Simulation summary

At the B3PW91 level, CaY₂SnO₆ in R3, no. 146 ((10-10) plane strained biaxially by +4.5%) shows a calculated E_gap of 5.23 eV.
At the HSE06 level, ZnIn2S2TeSe in P1 shows a calculated E_gap of 1.87 eV.
At the PBEsol level, NaLuTe₂ in P-3m1, no. 164 shows a K_0 of 33 GPa.
At the PBEsol level, CuO in P42/mmc shows a V/N of 10.7 Å³ per atom. Experimentally, CuO (C2/c) has a volume of 10.13 Å³/atom (diffraction).
At the PBEsol level, Sn₄MgS₅ in R-3m, no. 166 (lattice parameters set to Pb₄MgS₅ values) shows a density of electronic states g(E) within roughly 0.2 eV on either side of the Fermi level of 0.030 states/eV per atom.
According to PET-OMAD-S (machine-learned potential), Au₃Ag₂In in P-6m2, no. 187 ([11-20]–[0001] shear strain: +1.5%) has a frequency of the lowest Γ-point optical mode (negative values denote imaginary frequencies) of 31.03 cm-1.
At the HSE06 level, L10 ZnPt in P4/mmm, no. 123 shows a V/N of 14.3 Å³ per atom. Experimentally, it has a volume of 14.40 Å³/atom (diffraction).
According to mBEEF, ZnCd₂ in Fm-3m, no. 225 (remark: doubtful) has a density of electronic states g(E) within roughly 0.2 eV on either side of the Fermi level of 0.344 states/eV per atom and an avg. Fermi velocity v_F of 13.06 10⁵ m/s.
At the LDA level, Mg2LaAg in F-43m shows a V/N of 22.7 Å³ per atom.
According to r2SCAN, CsLi2F3 in I4/mmm has a V/N of 13.4 Å³ per atom.
At the PBEsol level, MgCuAl in Cmcm, no. 63 (remark: without LO-TO splitting) shows a highest-frequency Γ mode without LO–TO splitting of 464 cm-1.
According to r²SCAN+D3(BJ), Y₃B₂ in R-3m, no. 166 has an enthalpy of formation of 0.06 eV per atom.
At the HSEsol level, Hf₆PtAl₂ in P-62m, no. 189 (under an applied pressure of 8 GPa) shows a density of electronic states g(E) within roughly 0.2 eV on either side of the Fermi level of 0.556 states/eV per atom.
According to r²SCAN+D3(BJ)-ATM, TiGeO₄ in I4₁/a, no. 88 has an average high-frequency dielectric constant of 5.906, an isotropically averaged refractive index n(λ → ∞) of 2.430 and a birefringence (n_e − n_o) of -0.109.
According to HSE06, Mg₂AuSn in P4/mmm, no. 123 has a calculated E_gap of 0.00 eV.
According to MACE-MPA-0+D3(BJ) (machine-learned potential), K₂CuIrH₆ in P-3m1, no. 164 ((0001) plane strained biaxially by +1%) (remark: without LO-TO splitting) has a highest-frequency Γ mode without LO–TO splitting of 1896 cm-1.
At the HSE06 level, MgZrIrTl in F-43m shows a frequency of the lowest Γ-point optical mode (negative values denote imaginary frequencies) of 119.2 cm-1.
At the LDA level, FeIr₄Ge₃ in P4/mmm, no. 123 shows a magnetic moment per atom of 0.40 μB per atom.
According to PET-MAD-S 1.6 (machine-learned potential), SnGe₅S₂Te₄ in Cm, no. 8 (remark: without LO-TO splitting) has a highest-frequency Γ mode without LO–TO splitting of 221 cm-1.
According to HSE06, Zr₃HfCN₃ in P4mm, no. 99 has a calculated E_gap of 0.00 eV.
At the optB88-vdW level, CaSnTe2 in P1 shows a calculated E_gap of 0.58 eV.
According to MACE-MPA-0 (machine-learned potential), Ti₂Zn₂C in R-3m, no. 166 has a C44 of 26.03 GPa, a ν_H of 0.325, an aggregate compressional wave velocity V_P of 5.424 km s⁻¹, a polycrystalline shear wave velocity of 2.759 km s⁻¹ and a Debye temperature (elastic) of 378.2 K.
According to PBEsol, NaLiAu₂Pb₂Te₄ in P2, no. 3 (uniaxial strain ε = -2% along [100]) (remark: without LO-TO splitting) has a highest-frequency Γ mode without LO–TO splitting of 267 cm-1.
According to r2SCAN, V5RhGa2 in P-4m2 has a lattice parameter a of 4.712 angstrom, a cell length c of 4.805 angstrom, a theoretical density of 7.735 g/cm3 and a mean nearest-neighbour (NN) spacing of 2.417 angstrom.